{"formula": "Pa3KO8", "sg": "R-3m", "xc": "r²SCAN+rVV10", "formation energy per atom [eV atom⁻¹]": -3.62}
{"formula": "Ti2PbO6", "sg": "P-31m", "xc": "r²SCAN+rVV10", "formation energy per atom [eV atom⁻¹]": -2.58}
{"formula": "Zn2Cu2MnTi2", "sg": "I4/mmm", "xc": "r²SCAN", "formation energy per atom [eV atom⁻¹]": -0.14}
{"formula": "Sc3GeN", "sg": "Pm-3m", "xc": "r²SCAN", "formation energy per atom [eV atom⁻¹]": -1.28}
{"formula": "TaTi3C4", "sg": "R-3m", "xc": "r²SCAN", "formation energy per atom [eV atom⁻¹]": -0.94}
{"formula": "Al4SiC4", "sg": "P63mc", "xc": "r²SCAN", "formation energy per atom [eV atom⁻¹]": -0.09}
{"formula": "Nb2TiZnO8", "sg": "P-4m2", "xc": "r²SCAN", "formation energy per atom [eV atom⁻¹]": -2.75}
{"formula": "InLa2Ge2", "sg": "P4/mbm", "xc": "r²SCAN", "formation energy per atom [eV atom⁻¹]": -0.87}
{"formula": "vulcanite copper monotelluride", "sg": "Pmmn", "xc": "r²SCAN", "formation energy per atom [eV atom⁻¹]": -0.08, "experimental value": "formation enthalpy -23.19 kJ/mol (powder, 298 K, high-speed emf)"}
{"formula": "Ti2Mo4ZnGeC4", "sg": "P-6m2", "xc": "r²SCAN", "formation energy per atom [eV atom⁻¹]": -0.41}
{"formula": "Ru8Ba3O24", "sg": "P2/m", "xc": "r²SCAN", "formation energy per atom [eV atom⁻¹]": -1.45}
{"formula": "BiCuPtS3", "sg": "P212121", "xc": "HSE06", "formation energy per atom [eV atom⁻¹]": -0.46}
{"formula": "calcium chromate (CaCrO4)", "sg": "I41/amd", "xc": "r²SCAN+rVV10", "formation energy per atom [eV atom⁻¹]": -2.56, "experimental value": "formation enthalpy -1379 kJ/mol (298.15 K)"}
{"formula": "SnAl4InRh6", "sg": "Immm", "xc": "r²SCAN", "formation energy per atom [eV atom⁻¹]": -0.91}
{"formula": "SnGaF7", "sg": "Imma", "xc": "r²SCAN", "formation energy per atom [eV atom⁻¹]": -2.73}
{"formula": "AlPaBr6Cl2", "sg": "Pm", "xc": "r²SCAN", "formation energy per atom [eV atom⁻¹]": -1.57}
{"formula": "PdNiSi", "sg": "Pnma", "xc": "r²SCAN", "formation energy per atom [eV atom⁻¹]": -0.63}
{"formula": "Sc3O", "sg": "P-3m1", "xc": "SCAN", "formation energy per atom [eV atom⁻¹]": -1.57}
{"formula": "α-TeO2", "sg": "P41212", "xc": "r²SCAN+rVV10", "formation energy per atom [eV atom⁻¹]": -1.12, "experimental value": "formation enthalpy -77.69 kcal/mol (298 K)"}
{"formula": "OsNbTi4", "sg": "C2/m", "xc": "r²SCAN", "formation energy per atom [eV atom⁻¹]": -0.27}
{"formula": "TiZnCu2O4", "sg": "C2/m", "xc": "r²SCAN", "formation energy per atom [eV atom⁻¹]": -1.81}
{"formula": "W4Ti3CsSi14N28", "sg": "P-6", "xc": "r²SCAN", "formation energy per atom [eV atom⁻¹]": -1.17}
{"formula": "Ba9H2F16", "sg": "I4/mmm", "xc": "r²SCAN+rVV10", "formation energy per atom [eV atom⁻¹]": -3.83}
{"formula": "Zr6CN5", "sg": "C2/m", "xc": "r²SCAN", "formation energy per atom [eV atom⁻¹]": -1.81}
{"formula": "Ga12IrCa4", "sg": "Im-3m", "xc": "r²SCAN", "formation energy per atom [eV atom⁻¹]": -0.43}
{"formula": "Sc6N", "sg": "P-31m", "xc": "r²SCAN", "formation energy per atom [eV atom⁻¹]": -0.58}
{"formula": "Er6PtI10", "sg": "P-1", "case": "no spin", "xc": "r²SCAN+rVV10", "formation energy per atom [eV atom⁻¹]": -1.38}
{"formula": "CuSrSF", "sg": "P4/nmm", "xc": "HSEsol", "formation energy per atom [eV atom⁻¹]": -2.29}
{"formula": "Hf4ZnC2Bi2", "sg": "R3m", "xc": "r²SCAN", "formation energy per atom [eV atom⁻¹]": -0.62}
{"formula": "Li4Sr4Sb3As", "sg": "P63/mmc", "xc": "r²SCAN", "formation energy per atom [eV atom⁻¹]": -1.14}
{"formula": "ZrZn2K2S5", "sg": "Cmc21", "xc": "r²SCAN", "formation energy per atom [eV atom⁻¹]": -1.39}
{"formula": "Mg2Hg2OF6", "sg": "Fd-3m", "xc": "r²SCAN", "formation energy per atom [eV atom⁻¹]": -2.65}